compound, symmetry, case, method, remark, result, observed
α-SnSe, Pnma, -1.6% uniaxial strain along [100], rVV10, -, "energy relative to the unstrained cell 1.076 meV/atom; uniaxial stress, positive in tension -0.750 GPa", -
CaPtN, P4₂/mmc, -, r2SCAN, doubtful: two programs disagree under PBEsol, "Drude plasma energy (along c) 0.970 eV; resistivity times mean free path, ρλ (along c) 326.6 10⁻¹⁶ Ω m²", -
Ca₃MgN, Pm3̄m, -, WC, -, energy of formation -0.5 eV per atom, -
CaMgZn₂Al, I4̄m2, "(001) biaxial strain, ε = +1.5%", SOGGA, -, lowest optical phonon at the zone centre (negative if imaginary) 105.3 cm⁻¹, -
Y₃NbO₇, Cmcm, -, HSE06, -, transverse speed of sound in a polycrystal 4.003 km/s; elastic Debye temperature 563.3 K, -
NaLi₂AgI₄, I4̄2m, "ε_[110] = -4.5%, uniaxial", r2SCAN, -, static permittivity 5, -
Hf₂MnIr, Fm3̄m, -, r2SCAN-L, -, volume 17 Å³ per atom, -
NbSnS₂Se₂, P3̄m1, "(0001) biaxial strain, ε = -1.2%", r2SCAN+D3(BJ), -, "density of states within about 0.2 eV of the Fermi level 0.342 states/eV per atom; energy relative to the unstrained cell 3.423 meV/atom; mean in-plane stress, positive in tension -2.083 GPa", -
AlPS2Te2, P1, -, r2SCAN, -, highest zone-centre vibration of the computed cell 502.6 cm⁻¹, -
CsI₂, C2/m, "(100) biaxial strain, ε = -2%", HSE06, -, calculated band gap 2.3 eV, -
CuRh₂Pt, I4̄m2, -, r2SCAN, -, "density of states within about 0.2 eV of the Fermi level 0.845 states/eV per atom; mean Fermi velocity 3.289 10⁵ m/s; Drude plasma energy (mean over directions) 4.950 eV; Drude plasma energy (in the basal plane) 5.585 eV; Drude plasma energy (along c) 3.335 eV; resistivity times mean free path, ρλ (mean over directions) 10.33 10⁻¹⁶ Ω m²", -
ilmenite-type MgGeO₃, -, "ε_[0001] = +1%, uniaxial", r2SCAN, -, calculated smallest direct gap 4.914 eV, "unstrained MgGeO3 (Pbca): optical gap 5.68 eV (polycrystal, 295 K, diffuse reflectance)"
TaS₂H, R3m, -, rev-vdW-DF2, -, hole mass (harmonic mean over directions) 0.902 m_e; shear modulus (Hill average) 37.12 GPa; Young's modulus (Hill average) 91.76 GPa; elastic constant C11 239.9 GPa; elastic constant C12 71.22 GPa, -
CsSnF₂Br, Cm, "ε_[010] = -1.5%, uniaxial", DD-PBE0, -, calculated smallest direct gap 5.076 eV, -
GaAl₃As₃Sb, P3m1, -, r2SCAN, -, lowest optical phonon at the zone centre (negative if imaginary) 47.63 cm⁻¹, -
MgCo₃Mn₆O₁₆, P3m1, -, r2SCAN, not the ground state; doubtful, mean electron mass 2.27 electron masses, -
Sc₂Se₃, C2/c, -, GW (G₀W₀@PBEsol), -, calculated band gap 1.7 eV, Sc2Se3 (Fddd): band gap 2.13 eV
Ga₆N₄PAs, P3m1, -, PET-OMAD-S (machine-learned potential), -, shear modulus (Hill average) 59.47 GPa; Young's modulus (Hill average) 153.2 GPa; elastic constant C11 187.0 GPa; elastic constant C12 83.59 GPa; elastic constant C13 75.33 GPa; elastic constant C33 250.4 GPa, -
Rb2InSbTe4, P2/m, -, PBEsol, -, shear modulus (Hill average) 14.07 GPa; Young's modulus (Hill average) 36.27 GPa; Poisson's ratio (Hill average) 0.289; longitudinal speed of sound in a polycrystal 2.976 km/s; transverse speed of sound in a polycrystal 1.620 km/s, -
K₃NaMoWO₈, P3m1, "ε_[112̄0] = -0.5%, uniaxial", MACE-MPA-0 (machine-learned potential), "doubtful: the cells may differ in a second way, such as a distortion that only some of them made, so their differences needn't come from the stated change", "energy relative to the unstrained cell -0.168 meV/atom; uniaxial stress, positive in tension -0.074 GPa", -
ZnInGaTe₄, I4̄, -, r2SCAN+D3(BJ), -, volume 32 Å³ per atom, -
Na₄Ni₃Pd₃, Cm, -, PBEsol+SOC, -, net moment 0.2 μB per atom, -
InTiAl₂Sb₄, I4̄, -, PBEsol, -, calculated band gap 0.0 eV, -
YAlN₂, P3m1, "ε_biax = -1.5% in the (101̄0) plane, all other strains zero", r2SCAN, -, mean distance to the nearest neighbour 1.958 Å; shortest distance from Y to its first shell of neighbours 2.131 Å; longest distance from Y to its first shell of neighbours 2.317 Å, -